Simulation summary

At the DFT-r2SCAN level, Er4Ni3Ir (space group Pmm2, no. 25) shows a plasma energy in r2SCAN of 3.80 eV, a resistivity at 300 K of a square wire 8 nm wide in r2SCAN of 31.3 μΩ cm, a phonon-limited resistivity at 77 K by Ziman's formula of 6.37 μΩ cm, a Drude lifetime of the electrons at 300 K in r2SCAN of 10.7 fs, a rise of the phonon-limited resistivity with temperature at 300 K in r2SCAN of 0.347 % per K and a ratio of the highest to the lowest resistivity by direction in r2SCAN of 2.75.

At the G0W0@r2SCAN level, TiSn2O4 (space group P42/mbc) (start: r²SCAN) shows a least direct gap by G0W0 from r2SCAN of 2.50 eV and an excess of the least direct gap over the band gap by G0W0 from r2SCAN of 0.04 eV. When it is measured, the band gap is 1.5 eV (powder, surface photovoltage spectroscopy).

At the DFT-r2SCAN level, PbSn3O8 (space group Immm, no. 71) shows an energy of formation of -1.63 eV/atom.

At the phonons alone in PBEsol, at 300 K level, Sc5AsSe5 (space group C2/m) shows a mean free path of electrons at 300 K of 8.8 nm.

At the DFT-r2SCAN level, clausthalite (lead selenide) shows a bulk modulus of 52 GPa. As measured, it has a bulk modulus of 54 GPa (clausthalite).

According to r2SCAN+rVV10, MgPd3As (space group Pnma) has an energy of formation of -0.43 eV/atom.

According to DFT-r2SCAN, tricalcium uranate (space group P21/c, no. 14) has an energy of formation of -3.40 eV/atom. As measured, Ca3UO6 (phase not stated) has a formation enthalpy of -3305.4 kJ/mol, or -3.4258 eV/atom (298.15 K, solution calorimetry).

According to DFT-r2SCAN, CuIn3P2S2 (space group Fmm2, no. 42) (temperature: 300) has a lattice thermal conductivity along c at 300 K by the Boltzmann equation in r2SCAN of 8.81 W/(m K).

At the r2SCAN+rVV10, from the optical spectrum level, Sc4TiN5 (space group I4/mmm) shows a plasma energy of the free electrons of 3.58 eV.

At the DFT-r2SCAN level, a (0 0 1) slab of D022 titanium trialuminide shows a surface energy of 1.95 J/m2.

According to r2SCAN+rVV10, K2VS2F (space group P-3m1, no. 164) (remark: the magnetic order is undecided) has a largest atomic moment of 1.79 μB, a magnetisation of 0.00 T and a lead of parallel spins over the best other order of 0.0 meV per magnetic atom.

According to r2SCAN with the gap of HSE06, with independent particles, ordered Ge0.5Si0.5O2 (space group I-4, no. 82) has a film's extinction coefficient k at 193 nm of 0.00 and a film's refractive index n at 193 nm of 1.68.